DFT results

formula & symmetry & case & experiment & method & remark & result \\
\hline
Ni14Mn3Fe6Si7O40 & Cm & - & - & r²SCAN & - & shear modulus 86 GPa; Young's modulus 227 GPa \\
Mg$_{2}$Be$_{2}$ON$_{2}$ & R$\bar{3}$m & - & - & r²SCAN & - & shear modulus 165 GPa; Young's modulus 383 GPa \\
intermetallic YTiNi & P4/nmm & - & - & r²SCAN & - & formation energy -0.3 eV/atom \\
BaFeTe3 & P-1 & - & - & r²SCAN & - & largest atomic moment 3.14 μB; magnetisation 0.00 T; lead of parallel spins over the best other order -91 meV per magnetic atom \\
magnesium titanium oxide Mg$_{3}$Ti$_{3}$O$_{8}$ & C2/c & - & - & r2SCAN+U & - & bulk modulus 161 GPa \\
Ni$_{2}$O(OH)$_{2}$ & R$\bar{3}$m & - & - & the RPA on the spins' coupling (on r2SCAN+U's orbitals) & - & lead of parallel spins by the RPA -53 meV per magnetic atom \\
cerium yttrium protactinium oxide CeYPaO$_{6}$ & P3m1 & - & - & r²SCAN & - & volume 13 Å³/atom \\
strontium nickel carbide SrNi$_{2}$C$_{2}$ & Amm2 & - & - & r²SCAN & - & volume 13 Å³/atom \\
copper silicide CuSi$_{2}$ & Cmcm & - & - & r²SCAN & - & formation energy 0.0 eV/atom \\
palladium hafnium oxide PdHf$_{2}$O$_{6}$ & P2$_{1}$2$_{1}$2$_{1}$ & - & - & r²SCAN & - & magnetic moment 0.0 μB/atom \\
thorium(IV) carbide & C2/m & - & ThC (Fm-3m): volume 24.46 Å³/atom (diffraction) & r²SCAN & - & volume 19 Å³/atom \\
V$_{2}$GeAs & P2$_{1}$/m & - & - & r²SCAN & - & density 6.49 g/cm³; energy above competing phases 103 meV/atom; cohesive energy 4.42 eV/atom; states at Fermi level 0.32 per eV per atom \\
silver(I) iodide & Fm$\bar{3}$m & - & AgI (P63mc): band gap 2.8 eV & r2SCAN+rVV10 & - & calculated least direct gap 3.11 eV \\
Li$_{4}$Mn$_{9}$Fe$_{2}$GeO$_{16}$ & P$\bar{4}$m2 & - & - & r2SCAN+U & - & formation energy -2.0 eV/atom \\
gallium hafnium nitride GaHfN & P3m1 & - & - & r²SCAN & - & volume 14 Å³/atom \\
LaMg$_{2}$MnGaP$_{4}$ & P2$_{1}$/m & - & - & r2SCAN+rVV10 & - & formation energy -0.8 eV/atom \\
Ba$_{3}$Mn$_{2}$Cu$_{4}$As$_{2}$Te$_{4}$ & I4/mmm & (001)-oriented surface & - & r2SCAN+rVV10 & - & surface energy 0.6 J/m2 \\
Li$_{2}$Mn$_{2}$GeO$_{5}$ & Cmc2$_{1}$ & - & - & r²SCAN & - & volume 11 Å³/atom \\
vanadium manganese boride V$_{2}$MnB$_{2}$ & P4/mbm & - & - & r²SCAN & - & density 6.43 g/cm³; energy above competing phases 47 meV/atom; cohesive energy 5.68 eV/atom; states at Fermi level 0.57 per eV per atom \\
N2S3Cl2 & P21 & no spin & - & r2SCAN+rVV10 & - & volume 21 Å³/atom \\
barium aluminum rhodium oxide BaAlRhO$_{4}$ & P3 & - & - & r²SCAN & the magnetic order is undecided & largest atomic moment 0.10 μB; magnetisation 0.00 T; size of the spin polarisation at Fermi level 51 %; lead of parallel spins over the best other order 4 meV per magnetic atom \\
silver cobalt fluoride AgCoF$_{5}$ & C2/c & - & - & r2SCAN+U & - & shear modulus 20 GPa; Young's modulus 51 GPa \\
Ni$_{3}$GeS$_{5}$ & Cmcm & - & - & r2SCAN+rVV10 & - & largest atomic moment 0.77 μB; magnetisation 0.00 T; size of the spin polarisation at Fermi level 0.00 %; lead of parallel spins over the best other order -27 meV per magnetic atom \\
ferrous selenide & P4$_{2}$/mnm & - & - & r²SCAN & - & spin polarisation of a current along its best direction 0.00 %; largest altermagnetic splitting 0.00 eV; mean altermagnetic splitting 0.000 eV; lead of the best altermagnetic order over the best other -3.9 meV per magnetic atom \\